According to PW91, In2Ga3N5 (R3m) has a computed E_gap of 0.14 eV. In the lab, In2Ga3N5 (alloy, P63mc) shows a band gap of 2.05 eV (film, optical transmission).
At the LDA level, tetragonal Sb2O3 (#132) shows a computed E_gap of 0.00 eV. When Sb2O3 (phase not stated) is measured, the band gap is 4.2 eV.
According to PBE, high quartz (SiO2) (uniaxial [0001] strain of +1%) has a computed E_gap of 5.93 eV. Experiment gives unstrained SiO2 (α-quartz, P3121) a band gap of 8.9 eV.
According to r2SCAN+D3(BJ)-ATM, orthorhombic NaLaZr2O6 (#44) has a computed E_gap of 4.30 eV.
At the r2SCAN level, cubic ordered Al0.125In0.125Ga0.75Sb (#216) (2 GPa) shows a computed E_gap of 0.55 eV.
According to LAK, trigonal MgZn2S2Se (#156) ((0001) biaxial strain, ε = +1.5%) has a computed E_gap of 2.51 eV.
According to PBEsol, monoclinic AgGaSeTe (#8) (uniaxial [001] strain of -2.4%) has a computed E_gap of 0.00 eV.
According to r2SCAN, monoclinic AgBiO2 (#15) has a computed E_gap of 1.72 eV.
According to HSE06, rhombohedral ordered CoGe0.25Si0.75 (#146) (uniaxial [0001] strain of +1%) has a computed E_gap of 0.00 eV.
At the rev-vdW-DF2 level, monoclinic ordered PdSe1.5S0.5 (#7) (3 GPa) shows a computed E_gap of 0.00 eV.
At the HSE06 level, trigonal MgSnN2 (#156) shows a computed E_gap of 0.76 eV. In the lab, MgSnN2 (alloy, Fm-3m) shows a band gap of 2.3 eV.
According to PBE0@PBE, orthorhombic SnPN3 (#38) has a computed E_gap of 3.38 eV.